With r2SCAN+rVV10, we obtain for a C18H10O3NSF5(001) slab in P21, no. 4 a γ_surf of 0.09 J/m^2.
With r²SCAN, we obtain for a Fe4Mn(012) slab in Fmmm, no. 69 a γ_surf of 2.23 J/m^2.
With rev-vdW-DF2, we obtain for Bi3InS6 in P21/m a mean atomic volume of 25.6 Å3/atom.
Calculations on Sr5B4SeO14 in P4/mnc with r²SCAN yield a shear elastic modulus of 39 GPa and a Young's modulus of 103 GPa.
Measurements on CuInSe2 (I-42d) find a shear modulus of 21.81 GPa (polycrystal, 295 K, from pulse-echo speeds of sound) and a Young's modulus of 68.8 GPa (chalcopyrite, ultrasound). With r2SCAN+rVV10, we obtain for alpha-CuInSe2 a shear elastic modulus of 23 GPa and a Young's modulus of 61 GPa.
With derived from G₀W₀@HSE06, we obtain for Cu2I3Rb in Cmcm, no. 63 a one-shot GW bandgap correction ΔEg on top of HSE06 of 0.36 eV.
With the RPA on formation and cohesion (on r2SCAN's orbitals), we obtain for GaH4K in Pnma, no. 62 an energy of formation from the elements within the RPA of -0.23 eV atom⁻¹.
Calculations on orthorhombic perovskite NdO3Sc with HSE yield a bulk modulus K at the HSE06 level of 174 GPa, an elastic shear modulus μ at the HSE06 level of 90 GPa and an E (HSE06) of 229 GPa.
With r²SCAN, we obtain for Ag2GaInTe4 in I-4, no. 82 a ρ_calc of 5.84 g/cm3, an energy above the convex hull of competing phases of 2 meV per atom and an atomisation energy per atom of 2.86 eV atom⁻¹.
With the RPA on the volume (on r2SCAN's orbitals), we obtain for H3KLi2O3 in P21/m, no. 11 a volume in the random-phase approximation of 9.50 Å3/atom.
Calculations on PbMg2Cl6 in P-31m with AFQMC on cohesion (against r2SCAN) yield a cohesive energy correction ΔE_coh from AFQMC of 0.10 eV atom⁻¹.
With r²SCAN, we obtain for an As2Se2Te(100) slab in C2/m, no. 12 an E_vac − E_VBM of 5.09 eV.
With GLLB-SC, we obtain for SSc2Se2 in C2/m, no. 12 a calculated offset of the lowest direct bandgap above the fundamental bandgap with the GLLB-SC functional of 0.75 eV.
Calculations on Co2(TeO3)F2 in Pnma with r2SCAN+U yield a maximum magnetic moment on an individual atom of 2.62 μB, a saturation magnetisation μ_0M_s of 0.00 T and an energy of the lowest non-ferromagnetic order relative to the ferromagnetic state of -9 meV per magnetic atom.
Calculations on a cubic Laves phase Ni2Sc(211) slab (spin-unpolarized) with r²SCAN yield a γ_surf of 2.10 J/m^2.
In experiments on H2Y (Fm-3m), the bulk modulus is 85.34 GPa (polycrystal, resonant ultrasound spectroscopy). Calculations on delta-H2Y with r²SCAN yield a compression modulus of 85 GPa.
Calculations on Ca2MnPt2 in Immm with PBEsol+DMFT at 600 K with a fixed double counting yield a relative DMFT spectral weight of the magnetic ions at the poorer gap edge (taken as 0 for no gap or a gap set by a wide band) of 0.00 % and an average long-lived magnetic moment of the Mn atoms from DMFT of 3.86 μB.
Calculations on Ni4O9Ta2 in P-3c1, no. 165 with r²SCAN yield a mean atomic volume of 10.5 Å3/atom.
Calculations on NiAs-type BiPt with r²SCAN yield a shear elastic modulus of 32 GPa and a Young's modulus of 88 GPa.
Calculations on Sr2PtH6 in I4/mmm with HSE yield a calculated Eg^dir of 2.74 eV.
In the lab, CrO3Sc (Pnma) shows an ordered moment of 2.7 μB (for Cr, at 1.5 K, by neutron diffraction, on a powder). With HSE, we obtain for orthorhombic perovskite CrO3Sc a maximum magnetic moment on an individual atom of 2.39 μB, a saturation magnetisation μ_0M_s of 0.00 T and an energy of the lowest non-ferromagnetic order relative to the ferromagnetic state of -16 meV per magnetic atom.
Calculations on CaFeLaO6Sb in P1, no. 1 with r2SCAN+U yield a formation energy of -2.62 eV atom⁻¹.
Calculations on Hf3InN in Pm-3m, no. 221 with r²SCAN yield a formation energy of -0.80 eV atom⁻¹.
Calculations on a CaNi3Zn2(10-10) slab in P6/mmm, no. 191 (spin-unpolarized) with r²SCAN yield a γ_surf of 1.44 J/m^2.
Calculations on SiTe in Cmc21, no. 36 with r2SCAN+rVV10 yield a formation energy of -0.02 eV atom⁻¹.
Experiment gives BaF4Mg (Cmc21) an optical gap of 9.5 eV (absorption onset from transmission and excitation spectra). With HSE, we obtain for BaF4Mg in Cmc21, no. 36 a calculated Eg^dir of 9.33 eV and a calculated fundamental gap including spin–orbit effects of 9.28 eV.
With r²SCAN, we obtain for CoV in Pm-3m, no. 221 a mean atomic volume of 12.0 Å3/atom.
Calculations on LiAg3O2 in Ibam with r²SCAN yield a compression modulus of 80 GPa.
With r²SCAN, we obtain for Co3Fe2Ga in P-3m1, no. 164 a formation energy of -0.25 eV atom⁻¹.
Calculations on F4MgSr in C2/c, no. 15 with r²SCAN yield a compression modulus of 76 GPa.
Calculations on an AsRb3S4(100) slab in I-43m, no. 217 with r²SCAN yield a γ_surf of 0.26 J/m^2.
As measured, Fe5Si3 (P63/mcm) has a saturation moment per atom of 0.606 μB (D8_8 (Mn5Si3 type), 0 K). Calculations on Fe5Si3 in P63/mcm, no. 193 with r²SCAN yield a net spin moment of 0.00 Bohr magnetons per atom.